{"compound": "Sc4BS3", "space_group": "R-3m", "method": "r²SCAN", "remark": "the magnetic order is undecided", "maximum atomic magnetic moment μ_max [μ_B]": 0.22, "μ_0M_s [T]": 0.00, "magnitude of the spin polarization at the Fermi level [%]": 0.00, "min(E_non-FM) − E_FM [meV per magnetic atom]": -2}
{"compound": "Bi3Se4Br (401) surface", "space_group": "C2/m", "method": "r2SCAN+rVV10", "E_surf [J m⁻²]": 0.28}
{"compound": "AgGa2AsSe2", "space_group": "I-4m2", "method": "strained cells' levels (r2SCAN, without spin-orbit coupling)", "conduction-band deformation potential [eV]": 5.7}
{"compound": "SnZn5La2", "space_group": "Cmcm", "method": "r²SCAN", "net spin moment [μB per atom]": 0.00}
{"compound": "Pt2CsS3", "space_group": "R-3m", "method": "an optimally tuned hybrid (PBE-based)", "optimally tuned short-range exact-exchange fraction [%]": 22.4, "spread of the Wannier function used for tuning [Å²]": 1.78}
{"compound": "Mo4Sc3", "space_group": "I4/mmm", "method": "r²SCAN", "mass per unit volume [g/cm3]": 6.56, "energy relative to competing phases [meV/atom]": 30, "DOS(E_F) [per eV per atom]": 0.83}
{"compound": "NaSi", "space_group": "C2/c", "method": "r2SCAN+rVV10", "incompressibility [GPa]": 24, "measured": "bulk modulus 24 GPa (powder, Murnaghan equation of state)"}
{"compound": "orthorhombic Y2TiO5", "space_group": "Pnma", "method": "r²SCAN", "κ_L along a at 300 K (BTE, r2SCAN) [W/(m·K)]": 6.30, "lattice thermal conductivity along the b axis at 300 K (BTE, r2SCAN) [W/(m·K)]": 10.68, "lattice thermal conductivity κ_L in the c direction at 300 K from the phonon BTE with the r2SCAN functional [W/(m·K)]": 6.66, "MFP below which phonons contribute 50% of κ_lat at 300 K (r²SCAN, BTE) [nm]": 58.9, "isotopically pure average lattice thermal conductivity at 300 K (r2SCAN, BTE) [W/(m·K)]": 7.90, "4-phonon to total scattering rate ratio for heat-carrying modes (phonon BTE, r2SCAN, 300 K) [%]": 2.9}
{"compound": "Rb2Sb3Te6", "space_group": "C2/m", "method": "r2SCAN+rVV10", "E_form [eV per atom]": -0.44}
{"compound": "cubic OsKO3", "method": "r2SCAN with the gap of HSE06, with independent particles", "extinction coefficient k of the film at 193 nm": 0.53, "film refractive index at 193 nm": 1.37}
{"compound": "β-TaON", "method": "Boltzmann equation in r2SCAN", "proportion of κ_L due to wave-like phonon tunnelling at 300 K (Boltzmann equation, r2SCAN) [%]": 1.27, "r2SCAN Boltzmann-transport lattice thermal conductivity anisotropy (highest/lowest direction) at 300 K": 1.09, "κ_lat along the lowest-conductivity axis (T = 300 K, BTE, r²SCAN) [W/(m·K)]": 23.12, "mean relative phonon linewidth at 300 K (BTE, r2SCAN) [%]": 0.87, "mean phonon thermal conductivity at 300 K calculated with the r2SCAN functional [W/(m·K)]": 24.4}
{"compound": "GaInTl2Te4", "space_group": "I-42m", "method": "r2SCAN+rVV10", "net spin moment [μB per atom]": 0.00}
{"compound": "MgZn3Te4", "space_group": "I-42m", "system": "temperature: 300, bands: hse06, carriers: electrons, doping: 18", "method": "phonons at Γ and the response to a field (r2SCAN)", "static permittivity entered in the AMSET transport calculation": 9.7, "effective polar optical phonon energy ħω_po [meV]": 27}
{"compound": "Ru3Sr2O8 (31-1) surface", "space_group": "C2/m", "method": "r²SCAN", "E_surf [J m⁻²]": 0.93}
{"compound": "Zn2Pd", "space_group": "Cmm2", "method": "r²SCAN", "mass per unit volume [g/cm3]": 9.39, "energy relative to competing phases [meV/atom]": 4, "crystal binding energy relative to isolated atoms [eV per atom]": 2.79, "DOS(E_F) [per eV per atom]": 0.17}
{"compound": "CuInTe2", "space_group": "I-42d", "method": "r2SCAN+rVV10", "mass per unit volume [g/cm3]": 6.04, "energy relative to competing phases [meV/atom]": -27, "crystal binding energy relative to isolated atoms [eV per atom]": 3.28, "measured": "density 6.1 g/cm³ (chalcopyrite), cohesive energy 2.78 eV per atom (heat of atomization)"}